Calculated properties

We ran DFT (PBEsol) on PdNiIn₃ (P3m1, #156) (+0.75% [0001] uniaxial strain) and found that its lattice constant a is 4.430 Å, its lattice constant c is 5.466 Å, its density is 9.107 g/cm³, its mean distance to the nearest neighbour is 2.690 Å, its shortest distance from In to its first shell of neighbours is 2.640 Å and its longest distance from In to its first shell of neighbours is 3.306 Å.

We ran DFT (PBE) on ScVSi₂ (Pmn2₁, #31) (+2% biaxial strain parallel to (001)) and found that its lattice constant a is 3.693 Å, its lattice constant b is 6.889 Å, its lattice constant c is 4.996 Å, its density is 3.973 g/cm³, its mean distance to the nearest neighbour is 2.509 Å and its shortest distance from Si to its first shell of neighbours is 2.423 Å.

We ran PBE+U on RbMgCrF₇ (Cmcm, #63) and found that its lattice constant a is 6.300 Å, its lattice constant b is 10.78 Å and its lattice constant c is 7.874 Å.

When Sc₃InAlN₅ (Imm2, #44) is calculated with DFT (PBE), the lattice constant a is 3.167 Å, the lattice constant b is 4.522 Å, the lattice constant c is 15.76 Å, the density is 5.102 g/cm³, the mean distance to the nearest neighbour is 2.182 Å and the shortest distance from In to its first shell of neighbours is 2.267 Å.

When wurtzite MgO is calculated with DFT (PBEsol), the lattice constant a is 3.301 Å, the lattice constant c is 5.016 Å, the density is 2.828 g/cm³, the mean distance to the nearest neighbour is 1.974 Å, the shortest distance from O to its first shell of neighbours is 1.974 Å and the longest distance from O to its first shell of neighbours is 1.992 Å. In the lab, MgO (periclase, Fm-3m) shows a density of 3.6 g/cm³ (298 K).

We ran DFT (PBE) on LaLuAl₂O₆ (I-42m, #121) (+1.5% biaxial strain parallel to (001)) and found that its lattice constant a is 5.372 Å, its lattice constant c is 7.482 Å, its density is 7.134 g/cm³, its mean distance to the nearest neighbour is 2.005 Å, its shortest distance from Al to its first shell of neighbours is 1.870 Å and its longest distance from Al to its first shell of neighbours is 1.952 Å.

We ran DFT (r2SCAN) on Zr₂TaMoC₄ (C2/m, #12) (-3% biaxial strain parallel to (100)) and found that its lattice constant a is 10.89 Å, its lattice constant b is 3.114 Å, its lattice constant c is 5.401 Å, its density is 9.322 g/cm³, its mean distance to the nearest neighbour is 2.220 Å and its shortest distance from C to its first shell of neighbours is 2.195 Å.

We ran DFT (PBEsol) on MnCu₃ (Cmmm, #65) (remark: not the ground state) and found that its lattice constant a is 5.149 Å, its lattice constant b is 7.139 Å, its lattice constant c is 2.576 Å, its density is 8.613 g/cm³ and its mean distance to the nearest neighbour is 2.550 Å.

When Heusler YbAu₂In (+1.5% biaxial strain parallel to (111)) is calculated with DFT (PBEsol) (remark: doubtful), the lattice constant a is 6.871 Å, the mean distance to the nearest neighbour is 2.914 Å, the shortest distance from Au to its first shell of neighbours is 2.904 Å, the longest distance from Au to its first shell of neighbours is 2.999 Å and the strain normal to the (111) plane is -1.119 %. Measurements on unstrained YbAu2In (Fm-3m) find a = 6.86 Å.

When CrTaO4 (Pmn21) (spins alternating (001) planes) is calculated with DFT (PBEsol), the lattice constant a is 3.038 Å, the lattice constant b is 9.755 Å, the lattice constant c is 4.694 Å, the density is 7.088 g/cm³ and the mean distance to the nearest neighbour is 1.907 Å.

When LaYNb₂O₈ (C2, #5) (-1% [010] uniaxial strain) is calculated with DFT (PBE), the lattice constant a is 7.338 Å, the lattice constant b is 11.28 Å, the lattice constant c is 5.232 Å, the density is 5.606 g/cm³, the mean distance to the nearest neighbour is 1.971 Å and the shortest distance from La to its first shell of neighbours is 2.464 Å.

We ran DFT (PBEsol) on FePtNi₆ (P4/mmm, #123) (+3% biaxial strain parallel to (001)) and found that its lattice constant a is 3.656 Å, its lattice constant c is 6.802 Å, its density is 11.01 g/cm³, its mean distance to the nearest neighbour is 2.471 Å, its shortest distance from Pt to its first shell of neighbours is 2.551 Å and its longest distance from Pt to its first shell of neighbours is 2.585 Å.

When Fe₃CoNi₂ (C2/m, #12) (+2% [001] uniaxial strain) is calculated with DFT (PBE), the lattice constant a is 7.871 Å, the lattice constant b is 3.552 Å, the lattice constant c is 5.104 Å, the density is 8.362 g/cm³, the mean distance to the nearest neighbour is 2.495 Å and the shortest distance from Ni to its first shell of neighbours is 2.496 Å.

We ran DFT (PBE) on Hf₂Ti₃Ni₃Ga (P6₃/mcm, #193) and found that its lattice constant a is 7.512 Å and its lattice constant c is 5.908 Å.

We ran DFT (PBEsol) on Mn₂CoNi₅ (Pmmm, #47) and found that its lattice constant a is 3.475 Å, its lattice constant b is 3.533 Å, its lattice constant c is 6.952 Å, its density is 8.994 g/cm³ and its mean distance to the nearest neighbour is 2.454 Å.

When La₂FeAlO₆ (R-3, #148) (+0.5% biaxial strain parallel to (0001)) is calculated with DFT (PBEsol), the lattice constant a is 5.390 Å, the lattice constant c is 12.95 Å, the density is 6.982 g/cm³, the mean distance to the nearest neighbour is 2.011 Å, the shortest distance from La to its first shell of neighbours is 2.468 Å and the longest distance from La to its first shell of neighbours is 2.468 Å.